Benchmark for CsCl (Pm-3m)

### C11
| source | value | notes |
|---|---|---|
| DFT (LDA) | 44.49 GPa | calculated |
| PBE+D3(BJ) | 36.53 GPa | calculated |
| PET-MAD-S 1.6 (machine-learned potential) | 57.74 GPa | calculated |
| measured | 36.8 GPa | CsCl structure, 298 K, adiabatic |
| measured | 36.44 GPa | single crystal, 298 K |
| measured | 36.4 GPa | cesium chloride |
| measured | 36.64 GPa | CsCl type, single crystal, 298 K, adiabatic |

### Poisson's ratio
| source | value | notes |
|---|---|---|
| PET-MAD-S 1.6 (machine-learned potential) | 0.153 | calculated |
| DFT (LDA) | 0.26 | calculated |
| PBE+D3(BJ) | 0.25 | calculated |
| measured | 0.27 | cubic, polycrystal, 293 K |

### Formation energy
| source | value | notes |
|---|---|---|
| PBE+D4 | -2.102 eV/atom | calculated |
| DFT (LDA) | -2.169 eV/atom | calculated |
| measured | -443.1 kJ/mol, or -2.296 eV/atom | formation enthalpy, 298.15 K, evaluated thermochemical data |
| measured | -103.5 kcal/mol, or -2.244 eV/atom | formation enthalpy, 298.15 K |
| measured | -443.04 kJ/mol, or -2.2959 eV/atom | formation enthalpy, 298 K |
| measured | -442.9 kJ/mol, or -2.295 eV/atom | formation enthalpy, compiled standard enthalpy |

### Longitudinal speed of sound
| source | value | notes |
|---|---|---|
| PBE+D3(BJ) | 2.793 km/s | calculated |
| DFT (LDA) | 3.129 km/s | calculated |
| PET-MAD-S 1.6 (machine-learned potential) | 3.823 km/s | calculated |
| measured | 2.809 km/s | CsCl type, 298 K, Hill average from single-crystal constants, ultrasonic pulse |
| measured | 2.82 km/s | CsCl type, 286 K, Hill average from single-crystal constants, ultrasonic pulse |
| measured | 2.839 km/s | CsCl structure, polycrystal, derived from elastic constants and density, VRH average |